Simulation summary

In₃AsS₃ (space group Cm) | rMS-RPBEl | electron effective mass m*: 0.14 m₀
ScRu2Ga2 (space group P4/mbm), Cd substituting for Ga, 1 in 12 | N12 (remark: doubtful: it includes the strain energy of another functional's geometry) | substitution energy E_sub: 1.72 eV
Be₂Y₂SiO₇(100) slab (space group P-42₁m), 3.6 Å film | r2SCAN+D3(BJ) | electron affinity χ: 1.83 eV
cinnabar CdTe (space group P3121), Ru substituting for Cd, 1 in 12 | PBEsol+DMFT | largest persistent d-electron local moment in the paramagnet: 1.672 μB | largest equal-time local magnetic moment of any d shell: 2.009 μB
BaCuSi (space group P-6m2), (11-20) surface, 6.2 Å film | HSE06 | electronic DOS in a window of about ±0.2 eV centered on the Fermi energy: 0.378 states/eV per atom
MgZn3C4N8 (space group R-3m) | GW (G0W0@HSE06) | calculated band gap: 4.43 eV
Mg4Au3As (space group R-3m) | HSE06 | calculated band gap: 0.00 eV
rutile-type MoO₂(110) slab, 10.4 Å film | HISS | electronic DOS in a window of about ±0.2 eV centered on the Fermi energy: 0.309 states/eV per atom
Ba2ThS6 (space group P42/nmc) | r2SCAN-L | calculated minimum vertical band gap: 1.570 eV; vs experimental value: band gap = 2.46 eV (optical measurement)
Cu₂Sn₃ intermetallic, (0001)-oriented film, about 13 Å thick | PBEsol+SOC | electronic DOS in a window of about ±0.2 eV centered on the Fermi energy: 0.516 states/eV per atom
Mg₄La₂PtAg intermetallic (space group Amm2), (010)-oriented surface, 8.8 Å film | r2SCAN | E_vac − EF: 3.23 eV
CoS₂O₆F₂ (space group P-3) | r2SCAN+rVV10 | maximum atom-resolved spin moment: 2.687 μB
Au₂Cu₃In intermetallic (space group P-62m), (10-10)-oriented surface, 8.5 Å film | HSE06 | electronic DOS in a window of about ±0.2 eV centered on the Fermi energy: 0.273 states/eV per atom
Hf3Ti2Se8Te2 (space group Cm), sheet, 2 layers | rVV10 (remark: doubtful) | E_vac − EF: 5.27 eV
MgPb2SSe2 (space group Imm2) | PBEsol | K0: 58 GPa
ZrFe₄Au intermetallic (space group F-43m), aluminum incorporated on the iron sublattice (Al_Fe), 1 in 16 | HISS (remark: doubtful: the cells may be in different spin or electronic states, so their differences needn't come from the stated change) | electronic DOS in a window of about ±0.4 eV centered on the Fermi energy: 0.289 states/eV per atom | spin polarization ratio near the Fermi energy: 2.85 % | net spin magnetisation per cell: 41.24 μB | maximum atom-resolved spin moment: 3.176 μB
barium zinc gallium germanide Ba₂ZnGa₄Ge₃ (space group P-4m2), neutral germanium-on-gallium antisite (Ge_Ga) (site 3 of 3), 30-atom cell | r2SCAN | mean radial displacement of the defect's first coordination shell (positive outward): 0.036 angstrom | greatest distance moved by any host atom: 0.072 angstrom
lanthanum cobalt gallium germanide La₃CoGa₃Ge₂ (space group P-62m) | MACE-MPA-0 (machine-learned potential) (remark: without LO-TO splitting) | highest Γ-point phonon frequency: 168 cm^-1
yttrium cobalt germanide YCo₂Ge₂ (space group P4/nmm), (100)-oriented surface, 4.0 Å film | MACE-MPA-0 (machine-learned potential) | E_surf: 1.29 J/m2
ordered In₀.₈Al₀.₂P(100) slab (space group I-4m2), 4.1 Å film | LDA | electron affinity χ: 3.76 eV
Cs3IrF6 (space group C2/m), (010) surface, 9.6 Å film | HSE06 | electron affinity χ: 1.49 eV
Co₃Zn intermetallic (space group P-6m2) | MACE-MPA-0 (machine-learned potential) | heat of formation: 0.01 eV atom⁻¹
ordered In₀.₅Al₀.₅P₀.₅Sb₀.₅ (space group P3m1) | PET-MAD-S 1.6 (machine-learned potential) | K0: 57 GPa
delafossite LaCuO₂ (space group R-3m), hydrogen incorporated on the oxygen sublattice (H_O), 1 in 16 | r2SCAN (remark: doubtful) | net spin magnetisation per cell: 0.361 μB | maximum atom-resolved spin moment: 0.011 μB